When CuGaO2 (R-3m) is measured, the density is 6.034 g/cm³ (X-ray).
Task: estimate the PBEsol result for CuGaO2 (space group P3m1).
Answer: a 3.184 angstrom, c-axis lattice parameter 5.417 angstrom, theoretical density 5.770 g/cm3 and average nearest-neighbor distance ⟨dNN⟩ 1.899 angstrom

Task: estimate the TPSS result for CaCu₅ (space group P6/mmm).
Answer: DOS near EF (about ±0.2 eV) 0.403 states/eV per atom

Task: estimate the PBE+rVV10L result for RbVF3 (space group Pm-3m).
Answer: maximum local spin moment 2.633 μB

Q: What does RPBE+D3 give for a 2D sheet of BiSbSeTe₂ (+1.6% in-plane uniaxial strain perpendicular to the shortest lattice vector) (remark: doubtful)?
A: The ionisation energy is 5.19 eV.

Task: estimate the HSE06@PBE result for SnHfSi₂O₈ (space group Imm2) (+1.6% isotropic strain within the (001) plane).
Answer: computed energy gap 4.75 eV

In the lab, C (Fd-3m) shows an electronic permittivity of 5.5 (diamond, table mostly at 300 K) and a refractive index of 2.419 (diamond, 298 K). In the lab, C (graphite, P63/mmc) shows a size of the birefringence of 0.5 (single crystal).
Task: estimate the PBE+D4 result for cubic diamond (carbon).
Answer: average high-frequency dielectric constant 5.832, directionally averaged long-wavelength refractive index 2.415 and linear birefringence (e-ray index minus o-ray index) 0.000

Q: What does PBEsol give for Hg4Cr2As3I3 (space group Pm) (+1.5% biaxial strain in the (100) plane)?
A: The a is 7.470 angstrom, the lattice parameter b is 4.585 angstrom, the c-axis lattice parameter is 10.68 angstrom, the theoretical density is 6.868 g/cm3, the average nearest-neighbor distance ⟨dNN⟩ is 2.577 angstrom and the shortest Hg–neighbor distance in the first coordination shell is 2.512 angstrom.

Task: estimate the PBE result for ZrMoS₅ (space group Pm) (P = 2 GPa) (remark: doubtful: the cell's symmetry or starting geometry may have kept it from a lower structure).
Answer: DOS near EF (about ±0.2 eV) 0.380 states/eV per atom

In the lab, CdTe (F-43m) shows a bulk modulus of 42 GPa (zincblende).
Q: What does LDA give for zinc-blende cadmium telluride (space group F4̄3m)?
A: The bulk elastic modulus is 52 GPa.

Q: What does r²SCAN give for Hf4Ru2BN (space group P-3m1)?
A: The computed energy gap is 0.00 eV.

Task: estimate the PBE+D3(BJ) result for NbMo₂PtS₈ (space group P6̄m2).
Answer: theoretical density 5.690 g/cm3, average nearest-neighbor distance ⟨dNN⟩ 2.426 angstrom, a 3.233 angstrom, c-axis lattice parameter 23.74 angstrom and average of the 6 shortest interatomic distances from the Pt site 2.418 angstrom

In the lab, TiSi (Pnma) shows a = 6.55, b = 3.64, c = 4.99 Å (published cell of synthetic TiSi, on the paper's own axes) and a density of 4.34 g/cm³ (orthorhombic, printed as specific gravity).
Q: What does PBEsol give for FeB-type titanium monosilicide (space group Pnma)?
A: The a is 6.452 angstrom, the lattice parameter b is 3.623 angstrom, the c-axis lattice parameter is 4.964 angstrom, the theoretical density is 4.348 g/cm3 and the average nearest-neighbor distance ⟨dNN⟩ is 2.468 angstrom.

Task: estimate the PBE result for Fe₃Pd₂ (space group P4/mmm).
Answer: DOS near EF (about ±0.2 eV) 0.754 states/eV per atom, electron spin polarization in an energy window around EF -55.82 % and maximum local spin moment 2.989 μB

Q: What does CHGNet 0.3.0+D3(BJ) (machine-learned potential) give for GaAl₂N₃ (space group P3m1) (cell parameters taken from ScAl₂N₃) (remark: without LO-TO splitting)?
A: The top zone-centre optical mode is 654 cm^-1.

Task: estimate the PBE result for NaVS2 (space group C2/m) (+3% biaxial strain in the (001) plane).
Answer: maximum local spin moment 1.802 μB

Task: estimate the r²SCAN result for PbSnCdSe₃ (space group I4mm) (P = 2 GPa) (remark: doubtful).
Answer: DOS near EF (about ±0.2 eV) 0.052 states/eV per atom

Task: estimate the PBE result for CsMoO₃ (space group Pm3̄m) (remark: doubtful).
Answer: DOS near EF (about ±0.2 eV) 0.236 states/eV per atom

Q: What does PBEsol give for ScAuZn (space group Cmcm)?
A: The bulk elastic modulus is 112 GPa.

Task: estimate the HSE06@PBE result for a 2D sheet of Sn₂PtS₂Se₄ (biaxial in-plane strain ε = +0.8%).
Answer: ionisation energy 6.25 eV

Q: What does PBEsol give for Cs₅RbF₆ (space group P3̄m1)?
A: The static dielectric constant ε0 is 9.5.

Q: What does PBE give for K₂CoSe₂ (space group Ibam) (remark: not the ground state)?
A: The net spin moment is 0.60 Bohr magnetons per atom.

Task: estimate the PBEsol result for ZnGa2S4 (space group P-42m).
Answer: minimum optical phonon frequency ω_min at the Γ point (imaginary modes negative) 97.51 cm^-1, average high-frequency dielectric constant 6.307, directionally averaged long-wavelength refractive index 2.511 and linear birefringence (e-ray index minus o-ray index) -0.016

Task: estimate the PW91 result for ScIn₃O₆ (space group Cm).
Answer: cell volume per atom 13.5 Å^3/atom

In the lab, PI3 (P63) shows a formation enthalpy of -10.9 kcal/mol (hexagonal, 298 K).
Q: What does rev-vdW-DF2 give for PI₃ (phosphorus triiodide) (space group P6₃)?
A: The formation energy is -0.37 eV per atom.